According to MACE-MPA-0 (machine-learned potential), rock-salt yttrium mononitride (+1.5% axial strain along [001] at fixed cross-section) has an energy relative to the unstrained structure of 3.032 meV/atom and an applied uniaxial stress (σ > 0 for tension) of 4.254 GPa.
At the r2SCAN level, chalcopyrite copper aluminium diselenide shows a polycrystalline shear modulus in the Voigt-Reuss-Hill approximation of 31.49 GPa, a VRH Young's modulus of 82.41 GPa, a c11 of 97.11 GPa, a c12 of 56.67 GPa and a c13 of 59.46 GPa.
According to PBEsol, hafnium disilicide [No. 180] (at the lattice parameters of TiSi2) has a DOS near EF (about ±0.2 eV) of 0.321 states/eV per atom.
At the LDA+SOC level, wurtzite GaAs [P63mc] (-1.5% biaxial strain in the (11-20) plane) shows a calculated minimum direct band gap of 0.317 eV. Experiment gives unstrained GaAs (cubic, F-43m) a band gap of 1.42 eV (direct).
At the r2SCAN level, ScNiPd3In [No. 160] (remark: doubtful: it includes the strain energy of another functional's geometry) shows a ΔEf of -0.5 eV atom⁻¹.
According to PBEsol, Mg5BeNiSe8 [No. 71] (remark: without LO-TO splitting) has a highest Γ-point phonon frequency of 356 cm⁻¹.
According to HSE06, Zr2InN [No. 194] (+0.8% (0001) biaxial strain) has a DOS near EF (about ±0.2 eV) of 0.345 states/eV per atom, an energy relative to the unstrained structure of 1.558 meV/atom and a mean in-plane stress σ∥ (positive = tensile) of 2.025 GPa.
According to HSE06, In2TiTe3 [No. 11] has a calculated energy band gap of 0.0 eV.
According to r2SCAN, ordered Ga1.25Al0.75NSb [No. 160] has a crystal density of 5.649 g/cc, a mean nearest-neighbour (NN) spacing of 2.368 Å, a lattice parameter along the a axis of 3.173 Å, a cell length c of 98.38 Å and an average Sb-site bond length (4 nearest neighbors) of 3.058 Å.
At the r2SCAN level, Rh3Pb2S2 [R-3m] (-1.6% biaxial strain in the (0001) plane) shows a lattice parameter along the a axis of 5.657 Å, a cell length c of 14.16 Å, a crystal density of 9.991 g/cc, a mean nearest-neighbour (NN) spacing of 2.469 Å, a smallest first-neighbour distance of rhodium of 2.317 Å and a d_max from Rh to its first coordination shell of 2.317 Å. Measurements on unstrained Rh3Pb2S2 (R-3m) find a = 5.696 Å (293 K, X-ray diffraction). Measurements on unstrained Rh3Pb2S2 (rhodplumsite, R-3m) find a density of 9.74 g/cm³.
According to LDA, potassium niobium oxide [No. 99] (shear strain of +3.6% between the [110] and [001] directions) (remark: doubtful) has a hole effective mass mh* harmonically averaged over directions of 1.415 m_0.
According to PET-OMat-S (machine-learned potential), Nb16CuPt [No. 65] (+1.6% (010) biaxial strain) has an energy relative to the unstrained structure of 4.083 meV/atom and a mean in-plane stress σ∥ (positive = tensile) of 2.298 GPa.
According to PBEsol, Ni3Co4Pt3 [P3m1] has a DOS near EF (about ±0.2 eV) of 1.163 states/eV per atom, a spin polarisation in the vicinity of the Fermi level of -69.57 % and a maximum site-projected spin moment of 1.899 μB.
At the PET-OMat-S (machine-learned potential) level, HfCr3Al2C2 [No. 156] (remark: without LO-TO splitting) shows a highest Γ-point phonon frequency of 654 cm⁻¹.
According to HSE06, CaAgTeF [No. 129] (+0.5% axial strain in the [001] direction) has an average volume per atom of 21 A^3/atom.
According to vdW-DF2, Pd7GeSi6 [No. 123] has a DOS near EF (about ±0.4 eV) of 0.379 states/eV per atom.
According to LDA, Cu3Au-type Ni3In (NM calculation) has a calculated energy band gap of 0.0 eV. In the lab, Ni3In (P63/mmc) shows a band gap of 0 eV (a metal, no gap).
According to HSE06, Ti3VCrN5 [No. 160] has a calculated energy band gap of 0.0 eV.
At the HSE06 level, RuIn3 [No. 136] (+1% axial strain in the [100] direction) shows a calculated minimum direct band gap of 1.125 eV, an energy relative to the unstrained structure of 0.815 meV/atom and an applied uniaxial stress (σ > 0 for tension) of 1.253 GPa.
According to PET-MAD-S 1.6 (machine-learned potential), dizirconium carbide [No. 164] has a polycrystalline shear modulus in the Voigt-Reuss-Hill approximation of 66.05 GPa, a VRH Young's modulus of 163.7 GPa, a c11 of 239.6 GPa, a c12 of 51.24 GPa, a c13 of 44.26 GPa and a c33 of 190.6 GPa.
At the MACE-MPA-0 (machine-learned potential) level, Pd3Cu2 [No. 166] shows a compression modulus of 143 GPa.
At the r2SCAN level, Hg2Zn2STe3 [Pmmm] shows an average volume per atom of 25 A^3/atom.
According to EAM (force field), Fe3Co3Pt2 [No. 69] (-0.75% (010) biaxial strain) has an average volume per atom of 12 A^3/atom.
According to HSE06, Ge3Se4 [No. 12] has a calculated energy band gap of 0.0 eV.